Li2PdH4 (space group I4/mmm) by r2SCAN => bulk modulus 32 GPa
ferroelectric LiNbO<sub>3</sub> (space group #161) by HSE06 => calculated band gap 5.13 eV; vs expt.: band gap 3.97 eV (optical absorption edge)
Ba8Pd3Pt2 (space group C2/m) by r2SCAN => shear modulus 9 GPa, Young's modulus 23 GPa
CuBe<sub>2</sub>BSe<sub>4</sub> (space group #121), temperature: 300 by Boltzmann equation in the hybrid HSE06 => mean lattice thermal conductivity in HSE06 at 300 K 18.4 W/(m K), lattice thermal conductivity in its worst direction at 300 K by the Boltzmann equation in HSE06 18.22 W/(m K), ratio of the best direction's lattice thermal conductivity to the worst's at 300 K by the Boltzmann equation in HSE06 1.03, mean width of the phonons, as a share of their frequency, at 300 K by the Boltzmann equation in HSE06 0.62 %, share of the lattice thermal conductivity that is tunnelling between modes at 300 K by the Boltzmann equation in HSE06 0.61 %
Tm<sub>5</sub>S<sub>7</sub> (space group #12) by r2SCAN => volume 21.7 Å³ per atom
LiAsSe<sub>2</sub> (space group #166) by r2SCAN+rVV10 => volume 20.2 Å³ per atom; vs expt.: LiAsSe2 (Cc): volume 21.74 Å³/atom (100 K, diffraction)
Be<sub>2</sub>PoSe (space group #122) by HSE06 => formation energy -0.51 eV per atom
LiTi8C7O2 (space group P-3m1) by r2SCAN => density 4.70 g/cm³, energy above competing phases 5 meV/atom, cohesive energy 6.86 eV/atom, states at Fermi level 0.21 per eV per atom
ScZrTc<sub>4</sub> (space group #186), spin-orbit: if heavy by r2SCAN with the coupling to phonons => Sommerfeld coefficient γ in r2SCAN, with any correction for spin-orbit coupling 28.17 mJ/(mol K²)
hexagonal perovskite Ba<sub>5</sub>Nb<sub>4</sub>O<sub>15</sub>, gap: G0W0, wavelength: 193, period: 100, width: 30, height: 150 by r2SCAN with the gap of G0W0@r2SCAN, with independent particles => film's refractive index n at 193 nm 2.73, film's extinction coefficient k at 193 nm 0.91
NaMg<sub>6</sub>InO<sub>8</sub> (space group #225) by r2SCANh => calculated band gap 5.29 eV
Mn<sub>2</sub>Ge (space group #164) by r2SCAN => magnetic moment 0.00 μB per atom
HgGa<sub>2</sub>Si<sub>4</sub>Se<sub>2</sub> (space group #194), carriers: electrons by HSE06 with spin-orbit coupling where it matters, at 300 K => density-of-states mass of the electrons in HSE06 1.43 mₑ
SmMnB4 (space group Cmmm) by r2SCAN => density 6.75 g/cm³, states at Fermi level 0.179 per eV per atom
cubic La<sub>2</sub>O<sub>3</sub> by r2SCAN => formation energy -3.68 eV per atom; vs expt.: La2O3 (P-3m1): formation enthalpy -1797 kJ/mol
CdCN<sub>2</sub> (space group #166) by HSE06 => magnetic moment 0.00 μB per atom
ZnSc<sub>8</sub>Hf<sub>6</sub>N<sub>15</sub> (space group #12), wavelength: 633, thickness: 10 by PBEsol, from the optical spectrum => plasma energy of the free electrons 4.75 eV
Cu<sub>4</sub>MgNb<sub>2</sub>Te<sub>8</sub> (space group #119) by r2SCAN => density 5.41 g/cm³, energy above competing phases 62 meV/atom, cohesive energy 3.63 eV/atom
Li<sub>6</sub>BiTe<sub>2</sub> (space group #164), (10-10) slab by r2SCAN+D4 => surface energy 0.35 J/m²
Sc<sub>2</sub>Tc<sub>3</sub>Ru (space group #194) by r2SCAN => magnetic moment 0.00 μB per atom
HgWS<sub>2</sub> (space group #160) by r2SCAN+rVV10 => bulk modulus 51 GPa
YP<sub>3</sub>N<sub>6</sub> (space group #43) by HSE06 => calculated band gap 4.62 eV
CmTiMoO<sub>6</sub> (space group #33) by r2SCAN+U => density 7.42 g/cm³, energy above competing phases 14 meV/atom
MgWMoN<sub>4</sub> (space group #10) by r2SCAN => magnetic moment 0.00 μB per atom